## monoclinic Ca2Fe2Ge2C in C2/m, no. 12
GGA-PBEsol results
unit-cell parameter a: 10.61 Å
b-axis lattice constant: 3.983 Å
c: 6.954 Å
mass density: 5.104 g cm⁻³
mean nearest-neighbor separation: 2.164 Å
cell angle beta (conventional cell): 129.4 degrees

## tetragonal TiAu2 in I4/mmm, no. 139, (110)-plane biaxial strain: -1.5%
GGA-PBEsol results
remark: doubtful
E(ε) − E(0): 10.24 meV atom⁻¹

## orthorhombic Zr2MnIr2CuAl2 in Fmm2, no. 42
MS-PBEl results
remark: doubtful: it includes the strain energy of another functional's geometry
E_f: -0.64 eV per atom

## tetragonal CoSn4 in P4/nbm, no. 125, (001)-plane biaxial strain: +0.5%
HSE results
⟨σ∥⟩ (tension positive): 1.029 GPa

## tetragonal PbGeSi4N8 in I-4, no. 82
HSE results
calculated minimum vertical band gap: 3.642 eV
isotropic shear modulus μ (Hill approximation): 117.5 GPa
Young's modulus (Voigt–Reuss–Hill average): 301.7 GPa
elastic stiffness constant C11: 347.1 GPa
elastic stiffness constant C12: 178.3 GPa
elastic stiffness constant C13: 185.6 GPa

## orthorhombic Ce2N2Cl5 in Cmmm, no. 65
SevenNet-0 (machine-learned potential) results
average volume per atom: 29.9 A^3/atom

## rhombohedral ordered Hg0.5Zn0.5S0.75Te0.25 in R3m, no. 160, (11-20)-plane biaxial strain: +0.5%
Stillinger-Weber (force field) results
average volume per atom: 24.1 A^3/atom

## tetragonal NiSbO4 in I4_1md, no. 109
r²SCAN results
total magnetic moment per atom: 0.17 μB per atom

## cubic LaZr in Pm-3m, no. 221
r2SCAN+SOC results
remark: doubtful
electronic DOS in a window of about ±0.2 eV centered on the Fermi energy: 1.466 states/eV per atom
⟨vF⟩: 2.931 10⁵ m/s

## monoclinic Pd2Au3In2 in C2/m, no. 12
r²SCAN results
lowest optical-branch frequency at the BZ center (negative for an imaginary mode): 52.28 cm⁻¹

## CoNiP in P4/nmm
GGA-PBEsol results
E_f: -0.59 eV per atom

## cubic NbRu2Al in Pm-3m, no. 221
r²SCAN results
mass density: 9.159 g cm⁻³
mean nearest-neighbor separation: 2.654 Å
unit-cell parameter a: 6.158 Å

## monoclinic PdNiGe2 in P2_1/m, no. 11, at a pressure of 6 GPa
r2SCAN+SOC results
electronic DOS in a window of about ±0.2 eV centered on the Fermi energy: 0.308 states/eV per atom

## tetragonal YTaPb in P4/nmm, no. 129
PET-MAD-S 1.6 (machine-learned potential) results
remark: without LO-TO splitting
top zone-centre optical mode: 179 cm⁻¹

## orthorhombic Be3ZnTe3S in Imm2, no. 44, ordered, space group Cm, 42% unlike pairs
GLLB-SC results
hole effective mass (harmonic mean over directions): 0.327 m0

## monoclinic ScHf2TiC4 in P2/m, no. 10
r²SCAN results
average of the 6 shortest interatomic distances from the Ti site: 2.253 Å

## NaCl-type scandium phosphide
GGA-PBEsol results
electronic DOS in a window of about ±0.2 eV centered on the Fermi energy: 0.133 states/eV per atom
isotropic shear modulus μ (Hill approximation): 65.81 GPa
Young's modulus (Voigt–Reuss–Hill average): 163.1 GPa
elastic stiffness constant C11: 241.3 GPa
elastic stiffness constant C12: 35.86 GPa
elastic stiffness constant C44: 48.46 GPa

## orthorhombic ordered Sn0.5Si2.5C in Pmm2, no. 25, shear strain of +5.4% between the [010] and [100] directions
GGA-PBEsol results
remark: doubtful
k (589 nm): 4.413

## rhombohedral Ti6GaN in R-3, no. 148
HSE results
remark: doubtful: it includes the strain energy of another functional's geometry
E_f: -0.67 eV per atom

## rock-salt zinc sulfide, (001)-plane biaxial strain: -0.8%
HSE results
calculated minimum vertical band gap: 3.381 eV
lab value: unstrained ZnS (cubic, F-43m): band gap 3.68 eV (298 K)

## orthorhombic silver indium telluride in Pmc2_1, no. 26
DFT-LDA results
average volume per atom: 32.6 A^3/atom
lab value: AgInTe2 (I-42d): volume 33.02 Å³/atom (diffraction)

## NpSn3 in Pm-3m, +1.5% biaxial strain in the (001) plane
r²SCAN results
total magnetic moment per atom: 0.00 μB per atom

## trigonal Mn6N in P-31m, no. 162
GGA-PBEsol results
average volume per atom: 9.7 A^3/atom

## tetragonal ZrNi2P2 in I4/mmm, no. 139
r²SCAN results
average volume per atom: 12.9 A^3/atom

## monoclinic KO3I in P2_1/m, no. 11
GGA-PBEsol results
mass density: 3.760 g cm⁻³
mean nearest-neighbor separation: 2.021 Å
unit-cell parameter a: 4.317 Å
b-axis lattice constant: 6.371 Å
c: 7.183 Å
cell angle beta (conventional cell): 106.9 degrees
lab value: density 3.89 g/cm³ (monoclinic)

## monoclinic ordered Y3Sc0.5Ga0.5N4 in P2/m, no. 10
GGA-PBEsol results
remark: doubtful: the gap is so narrow that the bands may be inverted
electron effective mass m*: 0.17 m0

## tetragonal Al3PAs2 in I-4m2, no. 119
r²SCAN results
remark: doubtful
electron effective mass m*: 0.32 m0

## orthorhombic YGe3 in Cmcm, no. 63, (100)-plane biaxial strain: +2%
SevenNet-l3i5 (machine-learned potential) results
average volume per atom: 21.4 A^3/atom

## orthorhombic Hf2NbSi2Ge in Cmmm, no. 65, in the Hf2VSi2Ge lattice
HSE results
remark: doubtful
electronic DOS in a window of about ±0.2 eV centered on the Fermi energy: 0.407 states/eV per atom

## tetragonal Pr2S2Te in I4/mmm, no. 139
MACE-MPA-0 (machine-learned potential) results
elastic stiffness constant C11: 76.91 GPa
elastic stiffness constant C12: 27.81 GPa
elastic stiffness constant C13: 18.74 GPa
elastic stiffness constant C33: 77.42 GPa
elastic stiffness constant C44: -20.72 GPa

## trigonal ordered CsLaTe0.5Se1.5 in P3m1, no. 156, (11-20)-plane biaxial strain: +3%
PBE0 results
calculated minimum vertical band gap: 3.373 eV

## monoclinic sulfur in P2_1/c, no. 14, at a pressure of 2 GPa
r2SCAN+D3(BJ) results
average volume per atom: 21.7 A^3/atom
lab value: S (P21/c) at ambient pressure: volume 24.41 Å³/atom (diffraction)